When SnBaO3 [Imma] is calculated with r2SCAN, the volume is 14.1 Å³/atom. In the lab, SnBaO3 (Pm-3m) shows a volume of 13.87 Å³/atom (diffraction).

We ran PBEsol on Ga2AgNaS4 [I-4] and found that its volume is 21.9 Å³/atom.

We ran LDA on AlGa2In2Sb5 [R3m] and found that its volume is 30.3 Å³/atom.

When chalcopyrite SnZnSb2 is calculated with LDA, the volume is 30.1 Å³/atom.

When Sc3MgC [Pm-3m] is calculated with LAK, the volume is 20.0 Å³/atom.

We ran PBEsol+SOC on CuCdPt2 [P4/mmm] and found that its volume is 14.9 Å³/atom.

When Ta4N3 [I4/mmm] is calculated with r²SCAN+SOC, the volume is 11.7 Å³/atom.

We ran PET-MAD-S 1.6 (machine-learned potential) on GaPSSe3 [P1] (+0.5% biaxial strain in the (001) plane) and found that its volume is 25.9 Å³/atom.

We ran PBEsol on YAgSeS [P3m1] (3 + 3 superlattice) and found that its volume is 23.7 Å³/atom.

When TaGa2AsO8 [Cmmm] ((010) biaxial strain, ε = -1.2%) is calculated with r²SCAN+D3(BJ)-ATM+SOC, the volume is 10.0 Å³/atom.

We ran rVV10 on AlLiSe2 [P-4m2] and found that its volume is 22.9 Å³/atom.

We ran PBEsol on CSi3 [Cm] and found that its volume is 14.4 Å³/atom.

We ran r²SCAN+rVV10 on B2 AlCo [Pm-3m] and found that its volume is 11.2 Å³/atom.

We ran r2SCAN on PbGe3O8 [Cmmm] and found that its volume is 10.4 Å³/atom.

When α-V2Zn2O7 [C2/c] ((001) biaxial strain, ε = +2%) is calculated with PET-OMAD-S (machine-learned potential), the volume is 13.6 Å³/atom. In the lab, unstrained V2Zn2O7 (C2/m) shows a volume of 12.71 Å³/atom (diffraction).

When In2AlNSb2 [P3m1] is calculated with HSEsol, the volume is 25.0 Å³/atom.

We ran rVV10 on AlGaTe3 [Cmc21] and found that its volume is 30.4 Å³/atom.

We ran MACE-MPA-0+D3(BJ) (machine-learned potential) on Zn2CaTeO6 [R3] and found that its volume is 12.0 Å³/atom.

When SiC [P-6m2] (+0.5% uniaxial strain along [11-20]) is calculated with LDA, the volume is 13.2 Å³/atom. Measurements on unstrained SiC (R3m) find a volume of 10.33 Å³/atom (diffraction).

We ran mBEEF on ZnCuRhHf [I-4m2] and found that its volume is 14.6 Å³/atom.

When PdFe4Nb [F-43m] is calculated with HSE06, the volume is 13.8 Å³/atom.

We ran MS-B86bl on Zn2AgLa [F-43m] and found that its volume is 21.0 Å³/atom.

We ran OFR2 on SnNaH [P21/m] and found that its volume is 20.7 Å³/atom.

We ran r²SCAN+D3(BJ) on TiS3 [P21/m] and found that its volume is 18.4 Å³/atom. As measured, it has a volume of 18.12 Å³/atom (293 K, diffraction).